Simulation summary

Task: estimate the PBE+D3(BJ) result for WMo3SSe7 (space group P3m1).
Answer: cell parameter a 3.259 Å, lattice parameter c 25.28 Å, mass density 7.542 g/cm³ and average nearest-neighbor distance ⟨d_NN⟩ 2.507 Å

Task: estimate the LDA (VWN) result for LiNbO2 (space group P63/mmc) (+2% biaxial strain in the (11-20) plane, other dimensions held).
Answer: calculated smallest valence-to-conduction band gap at the same k-point 1.479 eV

Q: What does PET-OMat-S (machine-learned potential) give for GaAlPBi (space group P1)?
A: The Hill-averaged shear modulus G_H is 27.23 GPa, the Hill Young's modulus E_H is 69.20 GPa, the highest Gamma-point phonon wavenumber of the calculated cell is 406.6 1/cm, the total energy with respect to the Pmm2-ordered phase is 9.838 meV/atom, the polycrystalline Poisson's ratio ν (Hill average) is 0.271 and the polycrystalline longitudinal sound velocity is 4.068 km/s.

Task: estimate the PBE result for AlInNSb (space group P3m1).
Answer: bulk modulus K 63 GPa

Q: What does r2SCAN give for ordered Zr₀.₅Ti₀.₅PdSi₂ (space group Pm)?
A: The heat of formation is -0.5 eV per atom.

Task: estimate the PBE result for cubic tungstia (uniaxially strained by +2% along [001]).
Answer: V/N 14 Å³ per atom
In the lab, unstrained WO3 (P21/c) shows a volume of 13.24 Å³/atom (diffraction).

Task: estimate the GFN1-xTB (tight binding) result for ordered Ge₀.₈₇₅Si₀.₁₂₅ (space group P3m1) (+3% biaxial strain parallel to (0001)).
Answer: calculated band gap 0.0 eV

Q: What does PBEsol+D3(BJ) give for ZnMg₆S₇ (space group R3̄m) (uniaxially strained by +2% along [0001])?
A: The calculated smallest valence-to-conduction band gap at the same k-point is 2.162 eV.

Task: estimate the PBE result for matlockite (PbFCl) (space group P4/nmm) (uniaxially strained by -4.5% along [001]).
Answer: calculated smallest valence-to-conduction band gap at the same k-point 3.520 eV
Measurements on unstrained PbFCl (P4/nmm) find a band gap of 5.2 eV (single crystal, reflection spectroscopy).

Q: What does PBEsol give for TiSnPb₂O₆ (space group R3m) (remark: doubtful)?
A: The lattice parameter c is 13.99 Å and the mean Sn-site bond distance (CN = 6) is 2.064 Å.

Task: estimate the LDA result for SnPbBa₂O₆ (space group P4/mmm) (+0.5% biaxial strain parallel to (001)) (remark: doubtful).
Answer: density of states N(E) averaged over approximately E_F ± 0.2 eV 0.079 states/eV per atom

Q: What does PBE give for zinc-blende SiGe (space group F-43m) (+0.75% biaxial strain in the (001) plane) (remark: doubtful: the result may have an error that comes from the set-up or the analysis)?
A: The m_e* is 0.28 mₑ.